## Sr6SnPbO2 (space group Fm-3m)
PET-OMAD-S (machine-learned potential) results
bulk modulus K: 46 GPa

## ZrNbSi2 (space group R-3m)
SevenNet-0 (machine-learned potential) results
remark: doubtful: it relaxed to a cell whose proportions differ from the given one's by over 8%
bulk modulus K: 143 GPa

## La4P3Te (space group Pm-3m, #221)
DFT (PBEsol) results
bulk modulus K: 75 GPa

## WV2Ru (space group Fm-3m, #225)
PET-OMAD-S (machine-learned potential) results
bulk modulus K: 248 GPa

## Li4I3Cl (space group Pm-3m, #221)
DFT (PBEsol) results
bulk modulus K: 24 GPa

## KYS2 (space group R-3m), -1.5% biaxial strain in the (0001) plane
DFT (PBEsol) results
bulk modulus K: 51 GPa

## Li2ZnGe (space group F-43m, #216)
DFT (r2SCAN) results
bulk modulus K: 54 GPa

## rock salt barium sulfide (space group Fm-3m, #225), 4 GPa
DFT (PBEsol) results
bulk modulus K: 64 GPa
lab value: BaS (Fm-3m) at ambient pressure: bulk modulus = 55.6 GPa

## cadmium sulphide (CdS) (space group P6_3/mmc, #194)
DFT (PBEsol) results
bulk modulus K: 83 GPa
lab value: CdS (greenockite, P63mc): bulk modulus = 60.7 GPa (single crystal, 298 K, adiabatic, constant electric field)

## zircon-type scandium phosphate (space group I4_1/amd, #141)
PET-OMAD-S (machine-learned potential) results
bulk modulus K: 158 GPa

## YAgSb2 (space group P4/nmm, #129)
PET-OMAD-S (machine-learned potential) results
bulk modulus K: 71 GPa

## Li2ZnCdAs2 (space group P-4m2, #115)
PET-OMAD-S (machine-learned potential) results
bulk modulus K: 54 GPa

## silver gallium telluride (AgGaTe2) (space group I-42d, #122)
DFT (PBEsol) results
bulk modulus K: 49 GPa
lab value: bulk modulus = 41.2 GPa (by x-ray diffraction under pressure, on a powder)

## cubic zinc selenide
PET-OMAD-S (machine-learned potential) results
bulk modulus K: 62 GPa
lab value: bulk modulus = 64.7 GPa (zincblende, low-temperature limit)

## NiCuAl3 (space group P3m1, #156)
EAM (force field) results
bulk modulus K: 88 GPa

## BeZnSeTe (space group P3m1, #156), (0001) biaxial strain, ε = -0.5%
DFT (PBEsol) results
bulk modulus K: 65 GPa

## cubic BAs (space group F-43m)
DFT (PBE) results
bulk modulus K: 132 GPa
lab value: bulk modulus = 148 GPa (cubic)

## BaSrCd4As4 (space group C2/m)
DFT (PBEsol) results
bulk modulus K: 52 GPa

## Cd3HgS4 (space group P-4m2, #115)
PET-OMAD-S (machine-learned potential) results
bulk modulus K: 60 GPa

## GaBPSb (space group P3m1, #156), (0001) biaxial strain, ε = +1.5%
DFT (PBEsol) results
bulk modulus K: 82 GPa

## Hf2TiB6 (space group R-3m, #166)
DFT (PBEsol) results
bulk modulus K: 264 GPa

## Ru3Ag (space group P4/mmm, #123)
MACE-MPA-0 (machine-learned potential) results
bulk modulus K: 178 GPa

## TaRuRhAl (space group P4mm, #99)
PET-OMat-S (machine-learned potential) results
bulk modulus K: 210 GPa

## CaNi2P2 (space group I4/mmm, #139)
DFT (PBEsol) results
bulk modulus K: 131 GPa